DFT results

compound	space group	method	result	experiment
V5Ru	Cmmm	r²SCAN	unit-cell edge length a 4.226 Å; lattice parameter b 8.953 Å; c-axis lattice parameter 4.168 Å; crystallographic density Dx 7.492 g/cm3; average nearest-neighbor distance 2.559 Å; average distance from V to its 8 nearest neighbors 2.576 Å	-
A15 Nb3Al	Pm-3n	r²SCAN	unit-cell edge length a 5.180 Å; crystallographic density Dx 7.305 g/cm3; average nearest-neighbor distance 2.666 Å; average distance from Al to its 12 nearest neighbors 2.896 Å	a = 5.187 Å (experimental column of Table I), density 7.272 g/cm³ (X-ray)
Cu2InAlS2Se2	P1	r²SCAN	unit-cell edge length a 5.548 Å; lattice parameter b 5.551 Å; c-axis lattice parameter 6.768 Å; crystallographic density Dx 4.782 g/cm3; average nearest-neighbor distance 2.338 Å; average distance from Se to its 4 nearest neighbors 2.473 Å	-
Hf2AuAl	I4/mmm	r²SCAN	unit-cell edge length a 4.242 Å; c-axis lattice parameter 8.279 Å; crystallographic density Dx 12.95 g/cm3; average nearest-neighbor distance 2.963 Å; average distance from Al to its 12 nearest neighbors 2.975 Å	-
CsSbTe2	R3m	HSE06	unit-cell edge length a 4.510 Å; c-axis lattice parameter 26.81 Å; crystallographic density Dx 5.378 g/cm3; average nearest-neighbor distance 3.272 Å; average distance from Sb to its 6 nearest neighbors 3.093 Å	-
MgCoNiIn	F-43m	PBEsol	unit-cell edge length a 6.069 Å; crystallographic density Dx 7.629 g/cm3; average nearest-neighbor distance 2.628 Å; average distance from Mg to its 8 nearest neighbors 2.628 Å	-
CoZnSn	Amm2	r²SCAN	unit-cell edge length a 4.253 Å; lattice parameter b 5.476 Å; c-axis lattice parameter 8.587 Å; crystallographic density Dx 8.071 g/cm3; average nearest-neighbor distance 2.506 Å; average distance from Sn to its 6 nearest neighbors 2.622 Å	-
Ti3Ge	Pm-3n	r²SCAN	unit-cell edge length a 5.037 Å; crystallographic density Dx 5.618 g/cm3; average nearest-neighbor distance 2.593 Å; average distance from Ti to its 14 nearest neighbors 2.927 Å	-
SrAu2Sn2	P4/nmm	r²SCAN	unit-cell edge length a 4.691 Å; c-axis lattice parameter 11.44 Å; crystallographic density Dx 9.482 g/cm3; average nearest-neighbor distance 2.900 Å; average distance from Sr to its 16 nearest neighbors 3.639 Å	-
Cs2AgF5	P4/mmm	r²SCAN	unit-cell edge length a 6.194 Å; c-axis lattice parameter 4.627 Å; crystallographic density Dx 4.383 g/cm3; average nearest-neighbor distance 2.299 Å; average distance from Cs to its 10 nearest neighbors 3.174 Å	-
ZrSnS4	C2/m	r2SCAN+D3(BJ)	unit-cell edge length a 13.33 Å; lattice parameter b 3.654 Å; c-axis lattice parameter 6.410 Å; crystallographic density Dx 4.058 g/cm3; average nearest-neighbor distance 2.555 Å; β (conventional cell) 117.5 deg	-
ZnMoO4	P2/c	r²SCAN	unit-cell edge length a 4.685 Å; lattice parameter b 5.742 Å; c-axis lattice parameter 4.879 Å; crystallographic density Dx 5.701 g/cm3; average nearest-neighbor distance 1.854 Å; β (conventional cell) 90.14 deg	a = 4.698, b = 5.738, c = 4.896 Å (single crystal, 293 K, single-crystal X-ray diffraction, on the paper's own axes); ZnMoO4 (P-1): density 4.34 g/cm³